C4H7K3O12P2 (P-1): calculated and measured properties

### Volume
| source | value | notes |
|---|---|---|
| r2SCAN+rVV10 | 11.92 Å³/atom | calculated |
| lab | 12.42 Å³/atom | diffraction |